First-principles data

| Formula | Space group | System | Method | Remark | V/N [A^3/atom] | measured |
|---|---|---|---|---|---|---|
| hexagonal Sb2Te | P-3m1 | -0.75% biaxial strain in the (10-10) plane | HSE06+D3(BJ) | - | 29 | - |
| PbCdSn2Te4 | P2/m | -1.6% uniaxial strain along [001] | PBEsol | - | 30 | - |
| 1T-HfSe2 | P-3m1 | -1.2% biaxial strain in the (0001) plane | LDA | - | 23 | - |
| MgLa2ZrO6 | R3 | - | optB86b-vdW | doubtful | 13 | - |
| Sr2PdAl3 | P-6m2 | - | r²SCAN | - | 27 | - |
| InPbO3 | P-31m | - | PBEsol | - | 18 | - |
| Lu2ScSn3O6 | C2/m | - | HSE06 | - | 16 | - |
| beta-gallium(II) sulfide | - | - | r²SCAN+D3(BJ) | - | 22 | volume 21.57 Å³/atom (diffraction) |